Simulation summary

Q: What does DFT-PBEsol give for hexagonal Ru₇B₃ (space group P6₃mc) ((10-10)-plane biaxial strain: -2%)?
A: The volume is 11.0 Å³ per atom.
When unstrained Ru7B3 (P63mc) is measured, the volume is 11.37 Å³/atom (diffraction).

Q: What does PET-MAD-S 1.6 (machine-learned potential) give for monoclinic Au₂CuSn (space group P2₁/m)?
A: The volume is 17.8 Å³ per atom.

Task: estimate the DFT-r2SCAN result for trigonal Cd₂HgSeTe₂ (space group P3m1) ((0001)-plane biaxial strain: +0.75%).
Answer: volume 33.6 Å³ per atom

Q: What does DFT-PBE give for orthorhombic Ta₂O₅ (space group Cmmm) (-2% strain applied along the [010] axis)?
A: The volume is 14.0 Å³ per atom.
Experimentally, unstrained Ta2O5 (Pmmm) has a volume of 12.73 Å³/atom (diffraction).

Task: estimate the DFT-PBE result for Pb5GeS4Se2 (space group C2/m).
Answer: volume 26.9 Å³ per atom

Q: What does DFT-r2SCAN give for monoclinic YSc₄InN₆ (space group C2/m) ((001)-plane biaxial strain: +2.4%)?
A: The volume is 12.7 Å³ per atom.

Q: What does DFT-PBEsol give for TaWC2 (space group C2/m)?
A: The volume is 10.6 Å³ per atom.

Task: estimate the PET-OMat-S (machine-learned potential) result for L11 CuPt (space group R-3m).
Answer: volume 13.9 Å³ per atom

Task: estimate the DFT-PBEsol result for zinc-blende ZnS (space group F-43m) ((111)-plane biaxial strain: -1%).
Answer: volume 19.0 Å³ per atom
Experiment gives unstrained ZnS (F-43m) a volume of 20.51 Å³/atom (diffraction).

Task: estimate the DFT-PBEsol result for trigonal MgCdZn₈O₁₀ (space group P3m1) (+1% strain applied along the [1-100] axis).
Answer: volume 12.3 Å³ per atom

Task: estimate the DFT-r2SCAN result for rhombohedral MoSi₇C₈ (space group R3m).
Answer: volume 10.6 Å³ per atom

Q: What does GFN1-xTB (tight binding) give for wurtzite InAs?
A: The volume is 28.1 Å³ per atom.
When InAs (F-43m) is measured, the volume is 27.79 Å³/atom (diffraction).

Task: estimate the PET-OMat-S+D3(BJ) (machine-learned potential) result for Li3CuO3 (space group P42/mnm) (+3% biaxial strain in the (001) plane).
Answer: volume 9.7 Å³ per atom

Q: What does DFT-PBEsol give for rhombohedral Cd₂Zn₃SeTe₄ (space group R3m) (-0.8% strain applied along the [1-100] axis)?
A: The volume is 29.1 Å³ per atom.

Q: What does PET-OMAD-S+D3(BJ) (machine-learned potential) give for orthorhombic LaTiTaO₆ (space group Pna2₁)?
A: The volume is 12.5 Å³ per atom.

Task: estimate the MACE-MPA-0 (machine-learned potential) result for CuFePt2F12 (space group P-1) (-2.25% uniaxial strain along [100]).
Answer: volume 13.6 Å³ per atom